Computed values

Formula	Space group	Case	observed	Method	Result
TeO3	R-3c	-1.5% uniaxial strain along [0001]	unstrained TeO3 (VF3-type rhombohedral (phase I, beta-TeO3), R-3c): band gap 3.25 eV (powder)	LDA	calculated bandgap 1.30 eV
orthorhombic Ga4Pt2ZrHf	Amm2	at 8 gigapascals	-	r2SCAN	d_max from Zr to its first coordination shell 3.504 Å; volume strain εV -4.491 %
trigonal V2Zr4C3	P31m	in the unit cell of Nb4V2C3	-	HSE06	average DOS within approximately ±0.2 eV of the Fermi level 0.519 states/eV per atom
tetragonal Mg2LiBa	P4/mmm	-	-	MS0	formation energy per atom 0.18 eV/atom